Calculated properties

Formula; Symmetry; System; experiment; Method; Remark; Result
half-Heusler ThNiSn; -; -; volume 23.35 Å³/atom (diffraction); r2SCAN; -; atomic volume 24 Å^3/atom
ZnTaWN3; P3m1; -; -; r2SCAN+rVV10; -; net magnetization 0.0 Bohr magnetons per atom
Li8Al16Nb5V3N32; P1; (1 0 -3) face; -; r2SCAN; may be polar; specific surface energy 1.9 J/m2
FeRu2Al4Si; P4/mmm; -; -; r2SCAN; -; "maximum on-site magnetic moment 0.93 μB; magnetisation μ_0M 0.00 T; absolute spin polarisation at the Fermi level 0.00 %; magnetic energy difference ΔE = E_other − E_FM (lowest-energy other order) -18 meV per magnetic atom"
RbSr10SnSb9; Iba2; -; -; r2SCANh; -; net magnetization 0.0 Bohr magnetons per atom
Rh2WO6; Pbcn; -; -; r2SCAN+U; -; "shear modulus 102 GPa; elastic modulus (E) 268 GPa"
Sr3PbSe2S2; P4/mmm; -; -; r2SCAN+rVV10; -; "shear modulus 31 GPa; elastic modulus (E) 78 GPa"
TlLaTeSe; F-43m; (3 1 1) face; -; r2SCAN; -; specific surface energy 0.4 J/m2